Simulation summary

Formula; Symmetry; System; Theory; Remark; Highest Γ-point phonon frequency [1/cm]; experiment
orthorhombic Nb2Ta2AsN3; Pmm2; -; r²SCAN; without LO-TO splitting; 547; -
rhombohedral Ga2Zn2Pt2Sc; R-3m; -; PET-MAD-S 1.6 (machine-learned potential); without LO-TO splitting; 250; -
Tl3AsSe3; R3m; at 1 GPa; r²SCAN; without LO-TO splitting; 245; -
monoclinic AlCuTe2; Pm; at 0.5 GPa; rVV10; without LO-TO splitting; 324; -
trigonal PtHf3Se8; P-3m1; -0.8% biaxial strain in the (0001) plane; r2SCAN+D3(BJ); without LO-TO splitting; 239; -
rhombohedral ZnB2GeO6; R-3; -; GGA-PBEsol; without LO-TO splitting; 1233; -
trigonal V2NbSiC4; P3m1; -; HSE; without LO-TO splitting; 766; -
MgPb2Sn2Se5; Imm2; -; GGA-PBEsol; without LO-TO splitting; 211; -
cubic Cr4MnNiSe8; F-43m; -; r²SCAN; "doubtful: the run may have ended in a false, metastable or unconverged electronic or spin state; without LO-TO splitting"; 297; -
NiAs-type AlAs; P63/mmc; +1% uniaxial strain along [0001]; GGA-PBEsol; without LO-TO splitting; 371; unstrained AlAs (zinc blende, F-43m): highest zone-centre phonon = 363 cm⁻¹ (Raman)
HBr phase III; -; at 1 GPa; HSE06+D3; without LO-TO splitting; 2391; -
GeBi4Te7; P-3m1; +3% shear strain between [1-100] and [0001]; r2SCAN+rVV10; without LO-TO splitting; 152; -